DFT results

Co2 Pt1 Ti1 (P4/mmm) / r²SCAN / maximum atomic magnetic moment μ_max: 1.44 μ_B / saturation magnetisation μ_0M_s: 0.42 T / magnitude of the spin polarization at the Fermi level: 90 %
La2MgNiO5 (Pnma) / r²SCAN+U / mass per unit volume: 5.99 g/cm^3 / formation energy with respect to competing phases: 71 meV per atom
F4 S2 Sr1 Y2 (I4/mmm) / r²SCAN / magnetic moment per atom: 0.00 μB/atom
Al2 B2 Mn4 Mo2 Zn5 (Cmmm) / r²SCAN / formation energy: -0.22 eV atom⁻¹
Po1 Sn1(111) (Fm-3m) / r²SCAN+rVV10 / surface formation energy: 0.40 J m-2
Ru3P4 (Pmn21) / r²SCAN+rVV10 / V/N: 13.9 Å3/atom
L21 Co2MnGe(331) / r²SCAN / workfunction: 4.28 eV
FeGeF7 (C2221) / r²SCAN+U+rVV10 / maximum atomic magnetic moment μ_max: 4.08 μ_B / saturation magnetisation μ_0M_s: 0.00 T / lowest energy among non-FM spin configurations, referenced to FM: -85 meV per magnetic atom
Al3 Co1 O6 (Pc) / r²SCAN / V/N: 8.5 Å3/atom
O3 Sr1 Zr1 (C2221) / r²SCAN / V/N: 14.9 Å3/atom; vs measured: O3 Sr1 Zr1 (Pnma): volume 13.79 Å³/atom (diffraction)
Bi2 Ca1 O6 Si1 (Cmc21) / r²SCAN / calculated energy band gap: 3.19 eV
Cr1 Gd2 Ni1 Si4(010) (Pmmn) / r²SCAN / workfunction: 4.02 eV
ordered Ba1.5Sr0.5TiTcO6 (Pn-3m) / HSE / calculated energy band gap: 1.60 eV
Cr1 Nb1 O5 (P21) / r²SCAN+U+rVV10 / V/N: 11.6 Å3/atom
Mg2 O4 Ta1 (P3m1) / r²SCAN / magnetic moment per atom: 0.00 μB/atom
Al1 Fe2 Mo1 (Fm-3m) / r²SCAN / rigidity modulus: 94 GPa / Young's modulus of elasticity: 236 GPa
Nb1 O4 Tc1 (I41md) / HSE / calculated minimum direct energy gap: 2.05 eV
Co1 In1 Zn2 (P21/c) / r²SCAN / mass per unit volume: 7.50 g/cm^3 / formation energy with respect to competing phases: 57 meV per atom / energy of cohesion: 2.52 eV atom⁻¹ / D(E_F): 0.17 per eV per atom
Cd2 Li6 O8(01-18) (R3m) / r²SCAN+rVV10 / surface formation energy: 0.84 J m-2
Bi1 F6 K1 Tl1 (Pc) / GW (G0W0@HSE06) / calculated energy band gap: 5.33 eV
Ge2 P4 Si1 (Pnnm) / r²SCAN+rVV10 / formation energy: -0.04 eV atom⁻¹
Bi1 Mo1 O5 Sm1 (P-1) / r²SCAN+rVV10 / V/N: 13.6 Å3/atom
Fe4 Ga1 Sb1 (P3m1) / r²SCAN+rVV10 / mass per unit volume: 8.58 g/cm^3 / formation energy with respect to competing phases: 201 meV per atom / energy of cohesion: 4.15 eV atom⁻¹ / D(E_F): 0.76 per eV per atom
CdPo (P63mc) / r²SCAN / rigidity modulus: 11 GPa / Young's modulus of elasticity: 29 GPa